Within r2SCAN+rVV10, Cr2 Mn3 S6 (No. 164) is found to have a formation energy of -1.02 eV/atom.
ilmenite-type CaPbO3 was studied in r²SCAN, where its formation energy equals -1.96 eV/atom.
D024 ThPd3 was studied in r²SCAN, where its formation energy equals -0.95 eV/atom. Measurements on it find a formation enthalpy of -344.4 kJ/mol (high-temperature direct synthesis calorimetry).
Cl2 Mn2 O1 (No. 139) was studied in r2SCAN+U, where its formation energy equals -1.65 eV/atom.
Within r²SCAN, Ce1 Pd2 Sn2 (No. 129) is found to have a formation energy of -0.80 eV/atom.
Within r²SCAN, Ni4 O5 (No. 12) is found to have a formation energy of -1.08 eV/atom.
Within r2SCAN+U, KCrVO6 (P-1) is found to have a formation energy of -2.02 eV/atom.
Within r²SCAN, Co1 Na2 Ni1 O4 (No. 10) is found to have a formation energy of -1.49 eV/atom.
Pt2 Ta5 W1 (No. 115) was studied in GGA-PBE, where its formation energy equals -0.35 eV/atom.
Within r²SCAN, Co4 Na1 Se4 (No. 25) is found to have a formation energy of -0.38 eV/atom.
Within optB86b-vdW, Br2 Cl2 O1 Te1 (No. 1) is found to have a formation energy of -0.50 eV/atom.
Within r²SCAN, N1 O1 Te2 Th2 (No. 71) is found to have a formation energy of -2.28 eV/atom.
Li1 P1 S4 Zn1 (No. 82) was studied in GGA-PBE, where its formation energy equals -0.67 eV/atom.
Ag2 La3 Mg3 Zn1 (No. 189) was studied in GGA-PBE, where its formation energy equals -0.27 eV/atom.
Within PBE+U, Co2 Fe2 Li3 O8 (No. 12) is found to have a formation energy of -1.66 eV/atom.
Within r2SCAN+rVV10, K2MnO3 (Cmcm) is found to have a formation energy of -1.89 eV/atom.
Within r²SCAN, C2 K2 Pt1 (No. 194) is found to have a formation energy of -0.13 eV/atom.
Within r²SCAN, BaAl2O4 (P212121) is found to have a formation energy of -3.33 eV/atom. When BaAl2O4 (hexagonal, P63) is measured, the formation enthalpy is -3.4412 eV/atom (298 K).
Within HSE, B26 O40 Pb1 (No. 5) is found to have a formation energy of -2.42 eV/atom.
trirutile V2WO6 was studied in r²SCAN, where its formation energy equals -2.54 eV/atom.
Within r2SCAN+rVV10, HgCl (Cmcm) is found to have a formation energy of -0.74 eV/atom. In the lab, HgCl (I4/mmm) shows a formation enthalpy of -0.68721 eV/atom (298 K).
SrCo3O6 (C2/m) was studied in r²SCAN, where its formation energy equals -1.74 eV/atom.
S4 Ta1 Tl3 (No. 215) was studied in r2SCAN+rVV10, where its formation energy equals -0.62 eV/atom.
Within r2SCAN+D4, Ga2 I6 Ti1 (No. 14) is found to have a formation energy of -0.62 eV/atom.